Simulation summary

DFT-PBEsol gives a sheet of Hf3S5Se (+1.5% biaxial strain in its plane) (remark: without LO-TO splitting) an ω_max(Γ) of 310 cm⁻¹. DFT (LDA) predicts that ordered InTe0.5Se0.5 (R3m, rhombohedral) (remark: without LO-TO splitting) has an ω_max(Γ) of 214 cm⁻¹. PET-OMAD-S (machine-learned potential) predicts that ordered In0.5Al0.5N (P3m1, trigonal) (remark: without LO-TO splitting) has an ω_max(Γ) of 702 cm⁻¹. DFT-PBEsol predicts that CsPbBr2I (P4/mmm, tetragonal) (remark: without LO-TO splitting) has an ω_max(Γ) of 89 cm⁻¹. PET-OMat-S (machine-learned potential) predicts that ordered In0.5Al0.5Y2N3 (P3m1, trigonal) (remark: without LO-TO splitting) has an ω_max(Γ) of 724 cm⁻¹. DFT-PBEsol gives rutile germanium dioxide (P4_2/mnm, tetragonal) (+2% [001] uniaxial strain, lateral dimensions fixed) (remark: without LO-TO splitting) an ω_max(Γ) of 796 cm⁻¹. Measurements on unstrained GeO2 (rutile, P42/mnm) find a highest zone-centre phonon of 870 cm⁻¹ (single crystal, nonpolarized backscattering Raman). DFT (LDA) predicts that 1T-tin diselenide (pressurized to 2 GPa) (remark: without LO-TO splitting) has an ω_max(Γ) of 244 cm⁻¹. MACE-MPA-0 (machine-learned potential) gives RbInS2 (I4/mcm, tetragonal) (remark: without LO-TO splitting) an ω_max(Γ) of 315 cm⁻¹.